r²SCAN predicts that Zn6MgCa5 (Immm, no. 71) has a plasma energy ħω_p of 4.77 eV, an RMS Fermi velocity of 5.74 ×10⁵ m/s, a ρ0λ product of 13.4 ×10⁻¹⁶ Ω m², a minimum plasma energy ħω_p of 4.21 eV, a maximum plasma frequency of 5.34 eV and a ρλ along the most favorable axis of 10.6 ×10⁻¹⁶ Ω m².
r²SCAN gives CuSr (Pnma, no. 62) a DOS at EF of 0.54 per eV per atom.
r²SCAN predicts that CuWO4 (cupric tungstate) (P-1, no. 2) has a bulk elastic modulus of 75 GPa. Experimentally, CuWO4 (triclinic cuproscheelite, P-1) has a bulk modulus of 139 GPa (high-pressure powder x-ray diffraction).
r²SCAN gives NiCo (R-3m, no. 166) a Bader partial charge averaged over Co sites of 0.10 e and a Bader partial charge averaged over Ni sites of -0.10 e.
r²SCAN gives HgMg2K3F9 (P-3m1, no. 164) a mn* parallel to the (001) plane of 0.81 mₑ and an effective electron mass in the c direction of 1.1 mₑ.
r²SCAN gives wurtzite cadmium monoxide a main component Vzz of the EFG tensor at Cd of 2.99 ×10²¹ V/m², a cadmium electric field gradient (EFG) asymmetry parameter of 0.00, a main component Vzz of the EFG tensor at O of -1.05 ×10²¹ V/m², an oxygen electric field gradient (EFG) asymmetry parameter of 0.00, a magnitude of CQ(O) of 0.647 MHz and a highest zero-field quadrupole resonance frequency of the O nuclei of 0.194 MHz.
r²SCAN predicts that AgIr4Y5 (P4/mmm, no. 123) has a cell volume per atom of 21 Å3/atom.
r²SCAN predicts that Mn3Nb (R-3m, no. 166) has a net magnetic moment μ of 0.0 μ_B/atom.
r²SCAN gives NbTi3B4 (Pm, no. 6) a main component Vzz of the EFG tensor at Nb of 5.34 ×10²¹ V/m², a niobium electric field gradient (EFG) asymmetry parameter of 0.51, a magnitude of CQ(Nb) of 41.3 MHz and a highest zero-field quadrupole resonance frequency of the Nb nuclei of 6.74 MHz.
r2SCAN+rVV10 gives Pt2La3 (R-3m, no. 166) a calculated band gap with SOC of 0.00 eV.
r2SCAN shifted to the HSE06 gap+SOC predicts that ScBi3Se6 (P2_1/m, no. 11) has a calculated offset of the absorption onset above the band gap of 0.28 eV, a lowest photon energy with direct absorption coefficient α_dir ≥ 10 μm⁻¹ of 1.52 eV, a direct absorption coefficient at 589 nm of 31 per μm and an ideal PCE at 0.5 μm absorber thickness (direct transitions only) of 15.4 %.
r²SCAN predicts that AuNiLaSi2 (I-4m2, no. 119) has an elastic shear modulus of 61.9 GPa, a Young's modulus (Y) of 159 GPa, a transverse contraction ratio of 0.29, a ρ_calc of 8.36 g cm⁻³, a bulk modulus −V(∂P/∂V) of 124 GPa and an AU of 0.21.